DFT results

| Crystal | Symmetry | System | lab value | Theory | Remark | Result |
|---|---|---|---|---|---|---|
| Cu2 S2 Se2 W1 | Cmm2, No. 35 | - | - | optB88-vdW | - | theoretical band gap 0.92 eV |
| Al5N2P2As | R3m | (11-20) surface, 7.1 Å film | - | PBEsol | - | ionization energy 5.27 eV |
| Al1 Cu1 Ru2 | Pmn21, No. 31 | (100)-oriented surface, 8.6 Å film | - | PW91 | - | workfunction 4.86 eV |
| Hf1 Pt1 S4 | C2/m, No. 12 | - | - | r2SCAN+D3(BJ) | - | theoretical band gap 0.77 eV |
| Ir1 O4 Ti1 | Cmmm, No. 65 | - | - | MACE-MPA-0 (machine-learned potential) | - | Hill shear modulus 71.35 GPa; aggregate Young's modulus Y (VRH) 192.0 GPa |
| C | R-3m, No. 166 | nanosheet, 2 layers | C (graphene, P63/mmc): work function = 4.5 eV (monolayer, UPS) | r2SCAN | - | workfunction 4.32 eV |
| ordered SnTeS0.5Se0.5 | Cm, No. 8 | - | - | PBE+D3(BJ) | - | E_f -0.25 eV atom⁻¹ |
| B3 AgBr | - | - | - | PET-MAD-S 1.6 (machine-learned potential) | - | elastic modulus C11 29.94 GPa; elastic modulus C12 31.62 GPa; elastic modulus C44 0.34 GPa |
| B3 N1 P2 | Imm2, No. 44 | (100)-oriented surface, 7.5 Å film | - | r2SCAN | - | mean distance to the closest neighbouring atom 1.666 angstrom; slab thickness between the outermost nuclei 6.419 angstrom; shortest interatomic contact 1.448 angstrom |
| Ni2GeSi | P21/m | (001) surface, 17.0 Å film | - | rev-vdW-DF2 | doubtful: it includes the strain energy of another functional's geometry | surface formation energy 1.60 J/m² |
| Ca1 Mn2 O12 Si4 | C2, No. 5 | - | - | PBEsol | - | average DOS within approximately ±0.4 eV of the Fermi level 0.069 states/eV per atom; spin polarisation in the vicinity of the Fermi level 99.95 %; maximum atom-resolved spin moment 3.163 μB |
| Nowotny–Juza LiZnN | - | (110)-oriented surface, 5.2 Å film | - | PBEsol | - | ionization energy 4.06 eV |
| ordered Cu2Sb0.75As0.25 | P4mm, No. 99 | neutral Vac_{Sb} defect (site 2 of 3), 24-atom cell, from the pure elements | - | PBEsol | - | formation energy 1.75 eV |
| Se5 Te1 | C2, No. 5 | - | - | PET-OMat-S+D3(BJ) (machine-learned potential) | - | Hill shear modulus 14.79 GPa; aggregate Young's modulus Y (VRH) 37.67 GPa; Poisson's ratio ν_H in the Hill approximation 0.274 |
| CuGaGe2O6 | R3 | neutral Cu vacancy, 40-atom cell, from the pure elements | - | PBE+D3 | doubtful: it includes the strain energy of another functional's geometry | formation energy -1.26 eV |
| Ge3SiO8 | P2/m | neutral Ge vacancy (site 2 of 2), 48-atom cell | - | r2SCAN | - | total spin magnetic moment of the cell 4 μB; maximum atom-resolved spin moment 0.661 μB |
| Al1 O6 Pb2 Ta1 | Pmm2, No. 25 | neutral Vac_{O} defect (site 2 of 5), 40-atom cell | - | LAK | - | total spin magnetic moment of the cell 0.001 μB; maximum atom-resolved spin moment 0.000 μB |
| Al2 Ru1 | I4/mmm, No. 139 | neutral Vac_{Ru} defect, 27-atom cell, Al-rich | - | revPBE | doubtful: it includes the strain energy of another functional's geometry | formation energy 0.79 eV |
| SiGe | R-3m | - | - | rSCAN | doubtful: it includes the strain energy of another functional's geometry | E_f 0.02 eV atom⁻¹ |
| millerite (NiS) | R3m | (11-20) surface, 14.1 Å film | - | LDA | - | workfunction 5.23 eV |
| Te4Se5 | P1 | - | - | revPBE | doubtful: it includes the strain energy of another functional's geometry | E_f 0.02 eV atom⁻¹ |
| Cd1 Te1 | - | (10-10)-cut slab, about 12 Å thick, with Se for the outermost Te | - | LDA | - | electron affinity 4.68 eV |
| wurtzite AlN | P63mc, No. 186 | - | band gap = 6.2 eV (wurtzite, 300 K, direct) | LDA | - | theoretical max. energy gap near E_F 4.288 eV; theoretical E_gap (HOMO-LUMO) 4.288 eV |
| Pt3 Ru5 | Pmm2, No. 25 | Au_{Pt} defect (site 3 of 3), 16.7% Au | - | PBE | - | average DOS within approximately ±0.4 eV of the Fermi level 1.171 states/eV per atom |
| ordered AlTe0.5Se0.5 | R3m, No. 160 | nanosheet, 2 layers | - | PBE+D3(BJ) | - | ionization energy 5.32 eV |
| ordered ZnS0.5Se0.5 | P3m1, No. 156 | (11-20)-oriented surface, 7.9 Å film | - | HSE06@PBE | - | electron affinity 3.43 eV |
| Sc2InN3 | P-3m1 | (10-10) surface, 8.4 Å film | - | PBE | doubtful: it includes the strain energy of another functional's geometry | surface formation energy 2.85 J/m² |
| As1 B1 In1 P1 | P3m1, No. 156 | (11-20)-oriented surface, 5.6 Å film | - | vdW-DF-C09 | doubtful: it includes the strain energy of another functional's geometry | surface formation energy 0.57 J/m² |
| ordered Mg0.75Zn0.25F2 | Immm, No. 71 | - | - | r2SCAN | - | average volume per atom 11.0 Å3/atom |
| Cd1 Hg1 Te3 Zn1 | Imm2, No. 44 | (100)-oriented surface, 9.0 Å film | - | PBE | - | electron affinity 3.88 eV |
| ordered GeS0.5Se0.5 | P21/m, No. 11 | nanosheet, 2 layers | GeS0.5Se0.5 (alloy, Pnma): ionisation energy = 5.6 eV (XPS) | rev-vdW-DF2 | - | ionization energy 4.88 eV |
| ordered Hf0.5Zr0.5S2 | P-3m1, No. 164 | Cl_{S} defect (site 2 of 4), 1 in 24 | - | PBE+D3(BJ) | - | theoretical max. energy gap near E_F 0.535 eV; theoretical E_gap (HOMO-LUMO) 0.000 eV |